First-principles data

r2SCAN gives carbon in Fd-3m, #227 (remark: without LO-TO splitting) a maximum zone-center phonon frequency (no LO-TO splitting) of 1323 cm⁻¹. Measurements on it find a highest zone-centre phonon of 1332 cm⁻¹ (diamond, single crystal, T2g, Raman).
HSE06@PBE gives AlB3As4 in Pmm2 a theoretical energy band gap of 1.17 eV.
PBEsol gives ordered ZnSe0.5Te0.5 in Pm, #6 ((001) plane strained biaxially by -0.75%) a theoretical lowest direct bandgap of 0.970 eV. In experiments on unstrained ZnSe0.5Te0.5 (alloy, F-43m), the band gap is 2.3 eV.
PBE gives Lu2InGaO6 in P-3m1 (on the lattice of Sc2InGaO6) an avg. NN distance r_NN of 2.086 Å and a ⟨d⟩ from the Lu site to its 5 NNs of 2.049 Å.
PBE gives rock-salt aluminium arsenide (remark: without LO-TO splitting) a maximum zone-center phonon frequency (no LO-TO splitting) of 174 cm⁻¹. In the lab, AlAs (zinc blende, F-43m) shows a highest zone-centre phonon of 363 cm⁻¹ (Raman).
PBEsol gives cesium lithium molybdenum sulfide (CsLiMoS4) in F-43m, #216 a ΔE_f of -0.78 eV/atom.
PBE gives InAlNSb in P3m1 (-1% uniaxial strain along [0001]) an average Poisson strain of 0.290 %.
r2SCAN predicts that ordered Mg0.5Zn0.5SiO3 in C2/c, #15 (strained +0.75% in shear between [100] and [010]) (remark: doubtful) has a m_h* (harmonic average over directions) of 4.763 m_e.
GFN1-xTB (tight binding) predicts that MoSSe in P63mc, #186 (+1.6% axial strain along [1-100] at fixed cross-section) (remark: doubtful: it relaxed to a cell whose proportions differ from the given one's by over 8%) has a lowest zone-centre optic mode frequency (negative when imaginary) of 16.15 cm⁻¹.
PET-OMat-S+D3(BJ) (machine-learned potential) predicts that delafossite copper indium oxide (uniaxial strain ∥ [0001]: -3%) has a lowest zone-centre optic mode frequency (negative when imaginary) of 130.5 cm⁻¹.
PW91 gives titanium ruthenium aluminum carbide (Ti5RuAlC3) in R3m, #160 a theoretical energy band gap of 0.00 eV.
optB88-vdW predicts that La3ScAg4 intermetallic in Im-3m, #229 (remark: doubtful: it includes the strain energy of another functional's geometry) has a ΔE_f of -0.26 eV/atom.
rev-vdW-DF2 predicts that As3Al3N4Sb2 in P3m1, #156 has a cell volume per atom of 16.3 Å³ per atom.
r2SCAN+D3(BJ) gives CsCl-type caesium auride (uniaxial strain ∥ [001]: -1.2%) a cell volume per atom of 37.4 Å³ per atom. Measurements on unstrained CsAu (Pm-3m) find a volume of 38.60 Å³/atom (293 K, diffraction).
PBE gives scandium gallium arsenide (ScGaAs2) in R-3m, #166 an electronic density of states near the Fermi level (within about 0.2 eV) of 0.415 states/eV per atom and a ⟨v_F⟩ of 5.064 10⁵ m/s.
LDA gives orthorhombic CrVO4 in Cmcm a maximum spin magnetic moment on a single atom of 2.532 μB. In experiments on it, the ordered moment is 2.1 μB (for Cr, 4.2 K).
r2SCAN gives Au4NCl in I-4m2 (at 16 GPa) a ΔV/V_0 of -11.22 %.
SevenNet-l3i5 (machine-learned potential) gives Cu2FeSnSe4 in I-42m (+0.5% biaxial strain in the (001) plane) a cell volume per atom of 23.6 Å³ per atom.
LDA gives Fe2CoNi intermetallic in P4/mmm, #123 ((001) plane strained biaxially by -1.5%) an electronic density of states near the Fermi level (within about 0.2 eV) of 1.317 states/eV per atom, a ⟨v_F⟩ of 2.190 10⁵ m/s, a spin polarisation in the vicinity of the Fermi level of -75.62 % and a maximum spin magnetic moment on a single atom of 2.668 μB.
LAK predicts that PdFeGaAl intermetallic in P4mm, #99 (remark: doubtful) has an electronic density of states near the Fermi level (within about 0.2 eV) of 0.229 states/eV per atom.
RPBE predicts that a sheet of GeSb2Te4 (on the lattice of SnSb2Te4) has a CBM depth below vacuum of 4.12 eV.
PBE gives lanthanum yttrium lutetium oxide (LaYLu2O6) in P-3m1, #164 (remark: without LO-TO splitting) a maximum zone-center phonon frequency (no LO-TO splitting) of 579 cm⁻¹.
PET-OMAD-S (machine-learned potential) gives hafnium tantalum silicide (HfTa3Si4) in Pm, #6 a cell volume per atom of 15.4 Å³ per atom.
r2SCAN+D3(BJ) gives dibarium nitride in R-3m, #166 (remark: doubtful) a lattice parameter along the a axis of 3.982 Å. In experiments on it, a = 4.029, c = 22.425 Å (293 K, diffraction).
HSE06 gives ordered Sn0.25Si0.75 in P-4m2, #115 a theoretical energy band gap of 0.79 eV.
LDA predicts that Cu3NbSe2S2 in Cmm2, #35 ((001) plane strained biaxially by +0.5%) has a theoretical lowest direct bandgap of 1.864 eV.
LDA predicts that Ca2HfZrO6 in Fm-3m (at 3 GPa) has a conduction-band effective mass of 0.48 m_e.
PET-MAD-S 1.6 (machine-learned potential) predicts that Cs3Cl2Br in Immm, #71 (uniaxial strain ∥ [100]: -3.6%) has a cell volume per atom of 44.1 Å³ per atom.
SevenNet-l3i5 (machine-learned potential) gives orthorhombic zinc silicon nitride in Pna21, #33 ((001) plane strained biaxially by +0.5%) a cell volume per atom of 10.7 Å³ per atom.
HSE06@PBE predicts that PbSe2O5 in P21/c has a theoretical lowest direct bandgap of 4.557 eV.
PBE gives tungsten titanium oxide (WTiO4) in Cmmm, #65 an electronic density of states near the Fermi level (within about 0.2 eV) of 0.605 states/eV per atom.
PBE predicts that trigonal barium silicide in P-3m1, #164 has a ΔE_f of -0.37 eV/atom. Measurements on BaSi2 (Pnma) find a formation enthalpy of -36.6 kcal/mol, or -0.529 eV/atom (298 K).